Electronic dielectric constant: calculated and measured

NdFeO3 (Pnma). Calculations give 5.13 with r²SCAN+U and HSE06, 5.13 with HSE06, on the structure from r²SCAN+U, 4.9 with r²SCAN+U shifted to the HSE06 gap, 5.14 with HSE06, on the structure from r²SCAN and 5.13 with HSE06. Measurements give 5.34 (orthorhombic perovskite, single crystal, along c, 300 K, IR reflectivity above phonon frequencies), 5.53 (orthorhombic perovskite, single crystal, along b, 300 K, IR reflectivity above phonon frequencies) and 5.36 (orthorhombic perovskite, single crystal, along a, 300 K, IR reflectivity above phonon frequencies).

perovskite KCoF3 (Pm-3m). Calculations give 2.26 with r²SCAN+U and HSE06, 2.26 with HSE06, 2.97 with BLYP, 2.36 with r²SCAN+U with independent particles and r²SCAN+U's gap, on the r²SCAN+U structure, 2.92 with revPBE+D3, 2.2 with r²SCAN+U with independent particles and G0W0's gap, on the r²SCAN+U structure, 2.25 with r²SCAN+U with independent particles and HSE06's gap, on the r²SCAN+U structure and 3.01 with PBE. In the lab it is 2.25 (cubic perovskite) and 2.18 (infrared reflectivity fit).

chalcopyrite CuInS2. Calculations give 9.19 with r2SCAN and 7.49 with r²SCAN shifted to the HSE06 gap. Experiment gives 6.3 (298 K, from refractive index squared).

LiIO3 (P63). Calculations give 3.44 with HSE06+D3, 3.16 with PBE0, 4.35 with LDA, 3.17 with HSE06, 3.639 with PBE, 3.43 with r2SCAN, 3.42 with r²SCAN with independent particles and G0W0's gap, on the r²SCAN structure and 4.08 with PBEsol. In the lab it is 3.61 (in the basal plane, measured optical dielectric tensor) and 3.06 (along c, measured optical dielectric tensor).

diamond cubic Si (Fd-3m). Calculations give 13.3 with PBEsol, 11.7 with r²SCAN, on the r²SCAN+rVV10 structure, 12.99 with PBE, 11.7 with r²SCAN, on the r²SCAN+D4 structure, 11.7 with r2SCAN, 11.7 with r²SCAN+D3, 13.37 with LDA and 10.9 with PBE0. In the lab it is 11.6, 11.7 (cubic), 12 (diamond) and 11.9 (optical frequency).

chalcopyrite CdSiAs2. Calculations give 13.7 with LDA, 10.7 with r²SCAN with independent particles and HSE06's gap, on the r²SCAN structure, 9.63 with r²SCAN0, 12.8 with revPBE+D3, 10.3 with PBE0, 14.3 with PBE, 10.6 with HSE06 and 11.38 with r2SCAN. In the lab it is 11.6 (in the basal plane).

monoclinic CuO (C2/c). Calculations give 5.21 with HSE06, on the structure from r²SCAN+U and 6.55 with r²SCAN+U with independent particles and r²SCAN+U's gap. Measurements give 6.45 (polycrystal, ellipsometry).

zinc-blende AlAs (F-43m). Calculations give 8.2 with r2SCAN, 9.54 with PBE, 8.16 with HSE06, 8.13 with HSE06, on the structure from r²SCAN+rVV10, 9.565 with PBEsol, 8.2 with HSEsol, 9.356 with PBE+D3 and 9.042 with RPBE+D4. Measurements give 8.16 (sphalerite, extrapolated to high frequency), 8.5, 8.18 (zincblende) and 8.2 (zinc-blende).